| compound | space group | method | remark | calculated band gap [eV] | expt. |
|---|---|---|---|---|---|
| monoclinic SnAg₂BaSe₂S₂ | C2 | HSE06 | - | 1.07 | - |
| Na2CuInF7 | Pnma | HSE06 | - | 4.74 | - |
| trigonal Pr₂GeBrCl | P3m1 | HSE06 | 4f levels left out | 0.45 | - |
| monoclinic Ir₃LaBa₄O₁₂ | C2/m | HSE06 | - | 1.32 | - |
| tetragonal Zr₅CN₄ | I4/m | r²SCAN | - | 0.00 | - |
| triclinic C₁₆H₁₄N₄O₅ | P-1 | HSE06 | - | 3.41 | - |
| trigonal Ti₂NiAg₂S₆ | P-31m | HSE06 | - | 1.17 | - |
| rhombohedral SnCaTl₂O₆ | R3 | r²SCAN | - | 1.04 | - |
| CaSn2P2 | P63/mmc | HSE06 | - | 0.79 | - |
| tetragonal Sn₄AlAg₃Ba₂ | P-4m2 | r²SCAN | - | 0.00 | - |
| cubic InScCs₂I₆ | Fm-3m | HSE06 | - | 2.55 | - |
| orthorhombic SnZrSe₃S | Pmn2₁ | r²SCAN+rVV10 | - | 0.12 | - |
| monoclinic Fe₂CdBr₈ | C2/m | r²SCAN+U+rVV10 | - | 2.06 | - |
| La2MgCu4Si3 | P-4m2 | HSE06 | - | 0.00 | - |
| monoclinic AlCuAg₂F₆ | C2/m | HSE06 | - | 3.03 | - |
| triclinic C₇H₉Cl₃GaN | P-1 | r²SCAN+rVV10 | - | 3.97 | - |
| triclinic WCoSr₂O₆ | P-1 | GW (G₀W₀@r²SCAN) | - | 2.03 | - |
| AgBrF | C2/c | HSE06 | - | 0.00 | - |
| monoclinic Ga₂CoSc₂ | C2/m | r²SCAN | - | 0.00 | - |
| monoclinic C₁₃H₁₂F₂N₂O₄ | Pc | r²SCAN+rVV10 | - | 3.19 | - |
| orthorhombic VEuNaO₄ | Cmcm | HSE06 | - | 1.06 | - |
| CuMnAsO6 | P-31c | HSE06 | - | 0.93 | - |
| tetragonal MgGeN₂ | I-42d | GW (G₀W₀@r²SCAN) | - | 4.43 | MgGeN2 (Pna21): band gap 4.28 eV (film, optical transmittance) |
| hexagonal ordered Zr₂In₀.₅Ga₀.₅C | P-6m2 | r²SCAN | - | 0.00 | - |